DFT results

Calculations on AgAl2S3I in Cm with PBEsol yield a G_H of 18.39 GPa, a VRH Young's modulus of 47.99 GPa, a ν_H of 0.305, a longitudinal wave speed c_L in a polycrystal of 4.129 km s⁻¹ and a transverse elastic wave velocity in the polycrystal of 2.187 km s⁻¹. Calculations on AgLiAl2Se4 in I-4 with MACE-MPA-0 (machine-learned potential) yield a G_H of 16.98 GPa, a VRH Young's modulus of 44.82 GPa, an elastic stiffness constant C11 of 57.44 GPa, an elastic stiffness constant C12 of 31.24 GPa, an elastic stiffness constant C13 of 35.72 GPa and an elastic stiffness constant C33 of 52.28 GPa. Calculations on antifluorite Mg2Ge with PBEsol yield a G_H of 43.63 GPa, a VRH Young's modulus of 102.8 GPa, an elastic stiffness constant C11 of 113.6 GPa, an elastic stiffness constant C12 of 23.19 GPa, an elastic stiffness constant C44 of 42.61 GPa and a ν_H of 0.179. As measured, it has a shear modulus of 46.9 GPa (single crystal, isotropic average of measured single-crystal elastic constants), a C11 of 118 GPa (single crystal, 298 K, adiabatic), a C12 of 23 GPa (single crystal, 298 K, adiabatic) and a C44 of 47 GPa (single crystal, 298 K, adiabatic). Calculations on AgAl5 in P2/m with EAM (force field) yield a G_H of 27.10 GPa, a VRH Young's modulus of 73.95 GPa, a ν_H of 0.364, a longitudinal wave speed c_L in a polycrystal of 5.608 km s⁻¹, a transverse elastic wave velocity in the polycrystal of 2.591 km s⁻¹ and a θ_D from elastic constants of 340.4 K. Calculations on half-Heusler LuNiBi with PBEsol yield a G_H of 56.45 GPa, a VRH Young's modulus of 141.3 GPa, an elastic stiffness constant C11 of 185.3 GPa, an elastic stiffness constant C12 of 49.69 GPa, an elastic stiffness constant C44 of 49.93 GPa and a ν_H of 0.252. With PET-OMAD-S (machine-learned potential), we obtain for MgHgTe2 in I-42d a G_H of 8.20 GPa, a VRH Young's modulus of 22.92 GPa, an elastic stiffness constant C11 of 42.57 GPa, an elastic stiffness constant C12 of 34.69 GPa, an elastic stiffness constant C13 of 34.01 GPa and an elastic stiffness constant C33 of 42.99 GPa. Calculations on Au3Sn in Pmmn with PET-OMAD-S (machine-learned potential) yield a G_H of 20.20 GPa, a VRH Young's modulus of 57.30 GPa, a ν_H of 0.419, a longitudinal wave speed c_L in a polycrystal of 3.004 km s⁻¹, a transverse elastic wave velocity in the polycrystal of 1.124 km s⁻¹ and a θ_D from elastic constants of 143.8 K. Calculations on Ba2CrTaSO5 in I4mm with PBEsol (remark: not the ground state) yield a G_H of 74.40 GPa, a VRH Young's modulus of 186.2 GPa, an elastic stiffness constant C11 of 319.0 GPa, an elastic stiffness constant C12 of 61.68 GPa, an elastic stiffness constant C13 of 59.86 GPa and an elastic stiffness constant C33 of 170.4 GPa. Calculations on SrPdF6 in R-3m with PET-MAD-S 1.6+D3(BJ) (machine-learned potential) yield a G_H of 26.51 GPa, a VRH Young's modulus of 70.39 GPa, an elastic stiffness constant C11 of 88.23 GPa, an elastic stiffness constant C12 of 57.70 GPa, an elastic stiffness constant C13 of 43.27 GPa and an elastic stiffness constant C33 of 158.1 GPa. With PET-OMAD-S+D3(BJ) (machine-learned potential), we obtain for Cs2GeClBr5 in I4mm a G_H of 9.95 GPa, a VRH Young's modulus of 24.91 GPa, an elastic stiffness constant C11 of 32.68 GPa, an elastic stiffness constant C12 of 5.59 GPa, an elastic stiffness constant C13 of 12.15 GPa and an elastic stiffness constant C33 of 25.91 GPa. Calculations on Rh in R-3m with PET-OMAD-S (machine-learned potential) yield a G_H of 154.2 GPa, a VRH Young's modulus of 392.5 GPa, a structural energy difference ΔE relative to the fcc phase of 18.02 meV per atom, a ν_H of 0.272, a longitudinal wave speed c_L in a polycrystal of 6.236 km s⁻¹ and a transverse elastic wave velocity in the polycrystal of 3.488 km s⁻¹. When Rh (Fm-3m) is measured, the shear modulus is 153 GPa and the transverse speed of sound is 3470 m/s. When Rh (fcc, Fm-3m) is measured, the Young's modulus is 378 GPa (293 K, dynamic), the Poisson's ratio is 0.26 (298 K, annealed) and the longitudinal speed of sound is 6194 m/s, or 6.194 km/s. With PET-OMat-S (machine-learned potential), we obtain for Na2LiSb in P63/mmc a G_H of 16.44 GPa, a VRH Young's modulus of 39.38 GPa, an elastic stiffness constant C11 of 49.29 GPa, an elastic stiffness constant C12 of 10.34 GPa, an elastic stiffness constant C13 of 8.28 GPa and an elastic stiffness constant C33 of 43.61 GPa. With PBEsol, we obtain for zinc-blende InSb in F-43m a G_H of 20.46 GPa, a VRH Young's modulus of 52.90 GPa, an elastic stiffness constant C11 of 60.67 GPa, an elastic stiffness constant C12 of 33.53 GPa, an elastic stiffness constant C44 of 26.93 GPa and a ν_H of 0.293. In the lab, it shows a shear modulus of 22.1 GPa (isotropic average of measured elastic constants), a Young's modulus of 61.9 GPa (zincblende, isotropic polycrystal average), a C11 of 69.18 GPa (sphalerite, single crystal, extrapolated to 0 K), a C12 of 36.5 GPa (cubic), a C44 of 30 GPa (cubic, single crystal, 298 K, adiabatic) and a Poisson's ratio of 0.27 (sphalerite). Calculations on BaCa2Sr3F6 in C2/m with PET-MAD-S 1.6 (machine-learned potential) yield a G_H of 22.97 GPa, a VRH Young's modulus of 58.51 GPa, a largest normal-mode wavenumber at the simulation cell's Brillouin-zone center of 336.7 1/cm, an E_mix (ref. BaSrF2 and CaSrF2, both R-3m) of 13.27 meV per atom, a ν_H of 0.274 and a longitudinal wave speed c_L in a polycrystal of 4.622 km s⁻¹. With r2SCAN, we obtain for Cu2Ga2Se3S in C2 a G_H of 33.58 GPa, a VRH Young's modulus of 87.42 GPa, a largest normal-mode wavenumber at the simulation cell's Brillouin-zone center of 327.8 1/cm, an E_mix (ref. CuGaSe2 and CuGaS2, both I-42d) of 4.149 meV per atom, a ν_H of 0.302 and a longitudinal wave speed c_L in a polycrystal of 4.725 km s⁻¹. Calculations on SrBaNI in P-3m1 with vdW-DF-cx yield a G_H of 26.00 GPa, a VRH Young's modulus of 66.03 GPa, an elastic stiffness constant C11 of 78.50 GPa, an elastic stiffness constant C12 of 32.90 GPa and an elastic stiffness constant C13 of 28.41 GPa. Calculations on Sr2ZnGa3 in Cm with PET-OMat-S (machine-learned potential) yield a G_H of 24.69 GPa, a VRH Young's modulus of 60.97 GPa, a ν_H of 0.235, a longitudinal wave speed c_L in a polycrystal of 3.717 km s⁻¹, a transverse elastic wave velocity in the polycrystal of 2.189 km s⁻¹ and a θ_D from elastic constants of 249.8 K. With GFN1-xTB (tight binding), we obtain for Si5Sn in I-4m2 a G_H of 36.32 GPa, a VRH Young's modulus of 94.82 GPa, an elastic stiffness constant C11 of 136.2 GPa, an elastic stiffness constant C12 of 41.71 GPa, an elastic stiffness constant C13 of 63.62 GPa and an elastic stiffness constant C33 of 120.5 GPa. With PBEsol, we obtain for CdHgZnTe3 in Pmm2 a G_H of 16.71 GPa, a VRH Young's modulus of 44.52 GPa, a ν_H of 0.332, a longitudinal wave speed c_L in a polycrystal of 3.179 km s⁻¹ and a transverse elastic wave velocity in the polycrystal of 1.594 km s⁻¹. With WC, we obtain for SrGeSSe in P4/mmm a G_H of 31.16 GPa, a VRH Young's modulus of 79.14 GPa, an elastic stiffness constant C11 of 97.09 GPa, an elastic stiffness constant C12 of 49.84 GPa and an elastic stiffness constant C13 of 17.54 GPa. With PET-OMat-S (machine-learned potential), we obtain for Ta4CN3 in Cmm2 a G_H of 208.4 GPa, a VRH Young's modulus of 516.3 GPa, a ν_H of 0.238, a longitudinal wave speed c_L in a polycrystal of 6.453 km s⁻¹, a transverse elastic wave velocity in the polycrystal of 3.782 km s⁻¹ and a θ_D from elastic constants of 560.0 K. With PET-OMat-S (machine-learned potential), we obtain for MnGeF6 in P-1 a G_H of 23.18 GPa, a VRH Young's modulus of 51.36 GPa, a largest normal-mode wavenumber at the simulation cell's Brillouin-zone center of 601.6 1/cm, a ν_H of 0.108, a longitudinal wave speed c_L in a polycrystal of 3.828 km s⁻¹ and a transverse elastic wave velocity in the polycrystal of 2.538 km s⁻¹. Calculations on CaMg2P2O8 in P-3 with PBEsol yield a G_H of 30.47 GPa, a VRH Young's modulus of 81.85 GPa, an elastic stiffness constant C11 of 135.7 GPa, an elastic stiffness constant C12 of 60.76 GPa and an elastic stiffness constant C13 of 65.94 GPa. With PBEsol, we obtain for Tl2In3P3S3 in Pm a G_H of 12.85 GPa, a VRH Young's modulus of 34.20 GPa, a largest normal-mode wavenumber at the simulation cell's Brillouin-zone center of 345.0 1/cm, an E_mix (ref. In5P3S3 and Tl5P3S3, both Pmm2) of 6.276 meV per atom, a ν_H of 0.331 and a longitudinal wave speed c_L in a polycrystal of 3.098 km s⁻¹. With PBEsol, we obtain for NbOsBi in F-43m a G_H of 56.21 GPa, a VRH Young's modulus of 152.7 GPa, an elastic stiffness constant C11 of 267.4 GPa, an elastic stiffness constant C12 of 136.3 GPa, an elastic stiffness constant C44 of 50.72 GPa and a ν_H of 0.359. Calculations on Hf3ZrO8 in I-42m with r2SCAN yield a G_H of 67.13 GPa, a VRH Young's modulus of 181.3 GPa, a largest normal-mode wavenumber at the simulation cell's Brillouin-zone center of 726.5 1/cm, an E_mix (ref. HfO2 and ZrO2, both P42/nmc) of 0.843 meV per atom and a ν_H of 0.350. With PET-MAD-S 1.6 (machine-learned potential), we obtain for Li2Al2SeTe3 in C2 a G_H of 15.48 GPa, a VRH Young's modulus of 39.77 GPa, a largest normal-mode wavenumber at the simulation cell's Brillouin-zone center of 355.2 1/cm, a ν_H of 0.284, a longitudinal wave speed c_L in a polycrystal of 3.634 km s⁻¹ and a transverse elastic wave velocity in the polycrystal of 1.995 km s⁻¹. Calculations on Cs2MgCdAs2 in P-4m2 with PET-OMAD-S (machine-learned potential) yield a G_H of 15.30 GPa, a VRH Young's modulus of 37.59 GPa, an elastic stiffness constant C11 of 56.66 GPa, an elastic stiffness constant C12 of 4.37 GPa, an elastic stiffness constant C13 of 14.81 GPa and an elastic stiffness constant C33 of 30.50 GPa. With PET-OMat-S (machine-learned potential), we obtain for BaRhInSn in R3m a G_H of 18.71 GPa, a VRH Young's modulus of 50.03 GPa, an elastic stiffness constant C11 of 87.04 GPa, an elastic stiffness constant C12 of 53.12 GPa, an elastic stiffness constant C13 of 34.01 GPa and an elastic stiffness constant C33 of 61.02 GPa. With PBEsol, we obtain for AcRhH6 in R-3m a G_H of 43.53 GPa, a VRH Young's modulus of 107.1 GPa, an elastic stiffness constant C11 of 138.4 GPa, an elastic stiffness constant C12 of 36.49 GPa and an elastic stiffness constant C13 of 37.96 GPa. Calculations on SrCaZn in P4/nmm with PET-OMat-S (machine-learned potential) yield a G_H of 6.92 GPa, a VRH Young's modulus of 18.57 GPa, an elastic stiffness constant C11 of 23.53 GPa, an elastic stiffness constant C12 of 18.97 GPa, an elastic stiffness constant C13 of 15.24 GPa and an elastic stiffness constant C33 of 30.12 GPa. Calculations on Sr2CaTe3 in P-3m1 with PET-OMAD-S (machine-learned potential) yield a G_H of 22.29 GPa, a VRH Young's modulus of 55.54 GPa, an elastic stiffness constant C11 of 64.76 GPa, an elastic stiffness constant C12 of 19.29 GPa, an elastic stiffness constant C13 of 25.72 GPa and an elastic stiffness constant C33 of 56.58 GPa.